Ge (P = 3 GPa) was studied in PBEsol, where its average volume per atom equals 21.9 Å3/atom. As measured, Ge (Fd-3m) at ambient pressure has a volume of 22.63 Å³/atom (diffraction). InGa5P3Sb3 (space group P3m1) (-3% biaxial strain in the (11-20) plane, other dimensions held) was studied in HSE06, where its calculated band gap E_g equals 0.26 eV. Within HSE06, Ge₃LaRh (space group I4mm, #107) (remark: without LO-TO splitting) is found to have a top zone-centre optical mode of 262 cm-1. Experimentally, it has a highest zone-centre phonon of 267.1 cm⁻¹ (body-centred tetragonal, non-centrosymmetric, single crystal, 10 K, Raman scattering). Within vdW-DF2, Ag₂PbSe₂ (space group P3̄m1, #164) (remark: doubtful) is found to have a harmonic mean of the directional hole effective masses of 0.418 m₀. MgZrFe4 (space group F-43m) was studied in HSE06, where its calculated band gap E_g equals 0.00 eV. ordered Hf₀.₅Zr₀.₅TaSi (space group Cm, #8) was studied in PBEsol, where its wavenumber of the lowest-lying optical phonon at the Brillouin zone centre (negative if imaginary) equals 108.3 cm-1, its e-ph coupling constant equals 0.366 and its mean free path of electrons at room temperature equals 5.593 nm. Within PBEsol, Cu3PtGa4 (space group P4/mmm) (remark: without LO-TO splitting) is found to have a top zone-centre optical mode of 195 cm-1. Within r2SCAN, HgCd3STe3 (space group P3m1) (remark: without LO-TO splitting) is found to have a top zone-centre optical mode of 264 cm-1. MgCd2Te3 (space group Cmc21) (-2.25% uniaxial strain along [001], other dimensions held) was studied in r2SCAN+D3(BJ), where its strain energy per atom equals 3.830 meV per atom and its applied uniaxial stress (σ > 0 for tension) equals -1.607 GPa. Within rVV10, CSe₂TaV (space group P3m1, #156) (constrained to the TaNbCSe₂ lattice) is found to have an electronic DOS in a window of about ±0.2 eV centered on the Fermi energy of 0.295 states/eV per atom. ordered AuCd₀.₅Zn₀.₅ (space group P4/mmm, #123) was studied in LAK (remark: doubtful), where its average v_F equals 13.06 10⁵ m/s. Co₄NbSc (space group F4̄3m, #216) was studied in vdW-DF-cx, where its average volume per atom equals 12.5 Å3/atom. Within HSE12s, alpha-NSe (P = 2 GPa) is found to have a calculated band gap E_g of 2.55 eV. ordered ReS₀.₅Se₀.₅Te (space group P3m1, #156) was studied in r2SCAN (remark: doubtful), where its magnetic moment equals 0.22 μB per atom. Within HSE06, GaNbNi₄ (space group C2/m, #12) ((010) biaxial strain, ε = -1%) (remark: doubtful: it relaxed to a cell whose proportions differ from the given one's by over 8%) is found to have an average volume per atom of 12.1 Å3/atom. Within HISS, AgPdZn₂ (space group Fm3̄m, #225) is found to have an average volume per atom of 14.9 Å3/atom.